DFT results

Formula  Symmetry  System  lab value  Method  Remark  Result
barium metagermanate (BaGeO3)  P6_3mc  -  -  LDA  doubtful: it includes the strain energy of another functional's geometry  formation energy per atom -2.52 eV/atom
Y3Sc2InN6  Cm  +3% shear strain between [100] and [010]  -  PET-OMat-S (machine-learned potential)  -  strain energy Es 3.364 meV/atom; σ_shear 2.696 GPa
SnGe  Fmmm  -  -  LAK  -  electronic density of states near the Fermi level (within about 0.2 eV) 0.367 states/eV per atom; average Fermi velocity 8.910 10⁵ m/s
indium(III) arsenide (InAs)  Pa-3  -  InAs (F-43m): volume = 27.79 Å³/atom (diffraction)  PET-OMAD-S (machine-learned potential)  -  atomic volume 25.6 Å3/atom
Zn2SSe  P3m1  P3m1 ordered phase, 12% dissimilar pairs  -  PBE  -  calculated bandgap 1.25 eV
Ru6Ir  P-3m1  -  -  SevenNet-0 (machine-learned potential)  -  atomic volume 14.1 Å3/atom
LaPd2Ge2  I4/mmm  at the lattice parameters of CaPd2Ge2  -  PBEsol  -  ρλ along the c-axis 8.422 10⁻¹⁶ Ω m²
Co3Pt  Pm-3m  at 5 GPa  -  SevenNet-l3i5 (machine-learned potential)  -  minimum optical phonon frequency ω_min at the Γ point (imaginary modes negative) -36.40 1/cm
MnCoTe  F-43m  -  -  PBEsol  without LO-TO splitting  maximum zone-center phonon frequency (no LO-TO splitting) 252 1/cm
Ag2TaNbO6  R3  under biaxial strain of +2% in the (0001) plane, other dimensions fixed  -  PBE  -  avg. NN distance rNN 2.046 angstrom; minimum first-shell distance around Nb 1.915 angstrom; longest Nb bond length in the first coordination shell 2.163 angstrom
In4PAs3  Pmm2  -1.2% (001) biaxial strain  -  vdW-DF-cx  -  calculated bandgap 0.00 eV
cubic cesium lead trifluoride  -  uniaxially strained by -0.5% along [111]  -  PBE+D3(BJ)  -  strain energy Es 0.057 meV/atom; stress along the uniaxial loading direction (positive for tension) -0.153 GPa
HfZrN2  P-6m2  +0.8% (0001) biaxial strain  -  PBE  doubtful  average Fermi velocity 4.591 10⁵ m/s
Ge2Si  P3m1  uniaxially strained by +2% along [11-20]  -  SCAN  doubtful: the gap is so narrow that the bands may be crossed or inverted  calculated bandgap 0.10 eV
RbPb2PBr2  P-6m2  +2% biaxial strain in the (0001) plane, other dimensions held  -  r2SCAN  -  minimum optical phonon frequency ω_min at the Γ point (imaginary modes negative) 27.83 1/cm
RbNaSe  F-43m  -  -  SCAN  doubtful  hole effective mass (harmonic mean over directions) 2.507 m_e
In3GaSe3S  P3m1  -  -  r²SCAN+D3(BJ)  -  conduction-band effective mass 0.14 m_e
TaSTe  R3m  -  -  rev-vdW-DF2  -  electronic density of states near the Fermi level (within about 0.2 eV) 0.920 states/eV per atom; average Fermi velocity 2.279 10⁵ m/s
MgZn2O3  P-3m1  +4.5% (0001) biaxial strain  MgZn2O3 (alloy, P63mc): band gap = 3.99 eV (film, optical transmission)  HSE06@PBE  -  calculated min. direct gap 3.425 eV
Hf5S6Se4  Cm  -1% (001) biaxial strain  -  PBE+D3(BJ)  -  cell length a 31.21 angstrom; lattice parameter b 3.613 angstrom; unit-cell edge length c 5.950 angstrom; crystal density 6.934 g cm⁻³; avg. NN distance rNN 2.559 angstrom; minimum first-shell distance around Hf 2.522 angstrom
indium(III) phosphide (InP)  P-6m2  -  InP (F-43m): shear modulus = 34.3 GPa (isotropic average of measured elastic constants), Young's modulus = 95 GPa (polycrystal)  GFN1-xTB (tight binding)  -  Voigt–Reuss–Hill shear modulus 37.21 GPa; aggregate Young's modulus Y (VRH) 97.85 GPa; energy relative to wurtzite 157.7 meV/atom
Ti  Fm-3m  -  Ti (P63/mmc): volume = 17.64 Å³/atom (diffraction)  CHGNet 0.3.0 (machine-learned potential)  -  atomic volume 17.4 Å3/atom
Janus SnSSe  -  +1.2% (0001) biaxial strain  -  SevenNet-0+D3(BJ) (machine-learned potential)  -  strain energy Es 2.247 meV/atom; mean in-plane normal stress in the tension-positive convention 1.270 GPa
WSSe  -  sheet  -  HSE03  -  calculated bandgap 2.06 eV
Ag2InGaO4  C2/m  -  -  MACE-MPA-0 (machine-learned potential)  without LO-TO splitting  maximum zone-center phonon frequency (no LO-TO splitting) 568 1/cm
zinc-blende GaN  F-43m  +1.5% biaxial strain in the (001) plane  unstrained GaN (F-43m): highest zone-centre phonon = 552 cm⁻¹  PBE  without LO-TO splitting  maximum zone-center phonon frequency (no LO-TO splitting) 507 1/cm
K2Li2TeSe3  P3m1  at p = 0.5 GPa  -  PBE  -  conduction-band effective mass 0.34 m_e
Ti5CN4  C2/m  [001], [010] shear strain component = +0.75%  -  LDA  -  electronic density of states near the Fermi level (within about 0.2 eV) 0.334 states/eV per atom; strain energy Es 0.391 meV/atom; σ_shear 1.822 GPa
RbMnH3  Pm-3m  -  -  PBEsol  -  magnetic moment 0.00 μB per atom
Ga4PAs3  Amm2  under biaxial strain of +3% in the (001) plane, other dimensions fixed  -  PBEsol  without LO-TO splitting  maximum zone-center phonon frequency (no LO-TO splitting) 313 1/cm
SnSiO4  P-42_1m  under biaxial strain of +1.5% in the (001) plane, other dimensions fixed  -  HSE06@PBE  -  calculated min. direct gap 3.339 eV
Ge3C  Cm  -  -  PBE  -  crystal density 5.437 g cm⁻³; avg. NN distance rNN 2.156 angstrom; cell length a 13.39 angstrom; lattice parameter b 3.647 angstrom; unit-cell edge length c 6.410 angstrom; angle between the a and c axes of the conventional cell 116.2 degrees